Calculations on K4IBrCl2F4 (Amm2, orthorhombic) (-4.5% (001) biaxial strain) with rev-vdW-DF2 yield an energy relative to the unstrained cell of 14.31 meV/atom and a mean in-plane stress, positive in tension of -2.023 GPa.
Calculations on ordered In0.6Al0.4P (I-4m2, tetragonal) (+2% (001) biaxial strain) with PBEsol yield a volume of 24 Å³ per atom.
Calculations on monocalcium gallate (P21/m, monoclinic) (keeping the CaAl2O4 lattice) with r2SCAN yield a mean distance to the nearest neighbour of 1.959 Å and a mean distance from the Ga site to its 6 nearest neighbours of 1.949 Å.
With r2SCAN, we obtain for trigonal silver(I) dicyanamide (+3% [1-100] uniaxial strain) (remark: doubtful: two programs disagree under PBEsol) a volume of 14 Å³ per atom. Experimentally, unstrained AgC2N3 (Pnma) has a volume of 14.53 Å³/atom (diffraction).
Calculations on the potassium calcium magnesium arsenide K2CaMgAs2 (P-4m2, tetragonal) with HSE06 yield a bulk modulus of 27 GPa.
With PBEsol, we obtain for Cs2HgClBr3 (Immm) (+1% biaxial strain in the (100) plane, other dimensions held) (remark: without LO-TO splitting) a highest zone-center phonon frequency of 184 cm⁻¹.
Calculations on tantalum tetratelluride (P4/mcc, tetragonal) with PBEsol yield a lowest optical phonon at the zone centre (negative if imaginary) of 46.61 cm⁻¹.
Calculations on BF2 (P21/c, monoclinic) (at a pressure of 1 GPa) with HSE06+D3 yield a volume of 13 Å³ per atom. Experimentally, BF2 (P21/c) at ambient pressure has a volume of 14.07 Å³/atom (diffraction).